| Compound | Symmetry | System | experiment | Functional | Result |
|---|---|---|---|---|---|
| Mg3HfTi5O3N6 | I4mm, No. 107 | - | - | r2SCAN | incompressibility 236 GPa |
| TmHfN2 | I41/amd | (101) surface | - | r2SCAN | surface formation energy 2.01 J m⁻² |
| MgZn3TeS3 | Pmn21 | - | - | r2SCAN+rVV10 | formation energy -0.99 eV per atom |
| HgGa2S3Br2 (010) | Amm2, No. 38 | - | - | r2SCAN+rVV10 | semilocal ionisation potential IP = E_vac − EV 6.99 eV; electron affinity (semilocal DFT) 5.21 eV |
| La5AgS8 | I-4, No. 82 | - | - | HSE06 | calculated minimum vertical gap between the valence and conduction bands 2.78 eV |
| Mn2Co3Ga | Cmmm, No. 65 | - | - | r2SCAN | elastic shear modulus 100 GPa; elastic modulus 249 GPa |
| RaSnAs2 | I4/mcm, No. 140 | - | - | r2SCAN+rVV10 | formation energy -0.72 eV per atom |
| GdCu5In | R-3m, No. 166 | - | - | r2SCAN | ρ 9.11 g/cm3; E_hull (compound itself excluded from the hull) 11 meV per atom; E_coh per atom 3.92 eV per atom; DOS at the Fermi level 0.46 per eV per atom |
| Sc3Ti3N5 | C2/m, No. 12 | - | - | r2SCAN | incompressibility 206 GPa |
| chalcopyrite CuInTe2 | - | - | band gap = 1.06 eV | HSE06 | calculated band gap 1.02 eV |
| Th2MoO4(AsO4)2 | C2/c | - | - | r2SCAN | incompressibility 56 GPa |
| Pd3AgSn4 (11-20) | P6_3/mmc, No. 194 | - | - | r2SCAN | surface formation energy 0.83 J m⁻² |
| LiVP | P4/nmm, No. 129 | - | - | r2SCAN | ρ 3.31 g/cm3; E_hull (compound itself excluded from the hull) 78 meV per atom; E_coh per atom 4.00 eV per atom; DOS at the Fermi level 0.04 per eV per atom |
| Ba4SnGe (100) | P2_1/m, No. 11 | - | - | r2SCAN | molecular NH3 adsorption energy (DFT, r2SCAN) -0.60 eV |
| Co2NiPt3 | Cmmm, No. 65 | - | - | r2SCAN | volume per atom 13.3 A^3/atom |
| WS4 | C2/c, No. 15 | - | - | r2SCAN+rVV10 | volume per atom 23.5 A^3/atom |